Simulation summary

| formula | symmetry | case | lab value | method | remark | result |
|---|---|---|---|---|---|---|
| vacancy-ordered double perovskite Rb2SnBr6 | Fm-3m | - | a = 10.577 Å (single crystal, 101 K, single-crystal X-ray diffraction) | r2SCAN | - | lattice constant a 10.75 Å; density 4.114 g/cm³; mean distance to the nearest neighbour 2.884 Å; shortest distance between two atoms 2.622 Å |
| Ge1 N4 Si2 | Cc | - | - | r2SCAN+D3(BJ) | - | theoretical widest gap near the Fermi level 3.726 eV; theoretical gap between filled and empty levels 3.726 eV |
| ordered Cd0.75Zn0.25Se | Pmm2 | - | - | LDA | - | theoretical band gap 0.49 eV |
| C7 Ta6 Zr1 | C2/m | nitrogen dopant on a carbon site (site 4 of 4), 1 out of 21 | - | r2SCAN | doubtful: it includes the strain energy of another functional's geometry | substitution energy -1.36 eV |
| ordered In0.5Al0.5As0.5Sb0.5(11-20) surface | R3m | 7.9 Å thick film | - | LDA | - | density of states within about 0.2 eV of the Fermi level 0.259 states/eV per atom |
| α-NaVO3(001) surface | - | 11.1 Å thick film | - | PET-MAD-S 1.6 (machine-learned potential) | - | surface energy 0.56 J/m2 |
| ordered Ba0.5Sr0.5O(110) surface | P4/mmm | 8.2 Å thick film | - | PBE+D4 | - | ionization potential 3.04 eV |
| CdGa2GeN4 | I-4 | neutral Ge-on-Cd antisite, 32-atom cell | - | PBEsol | - | mean outward shift of the defect site's first shell of neighbours -0.056 Å; largest shift of a host atom 0.056 Å |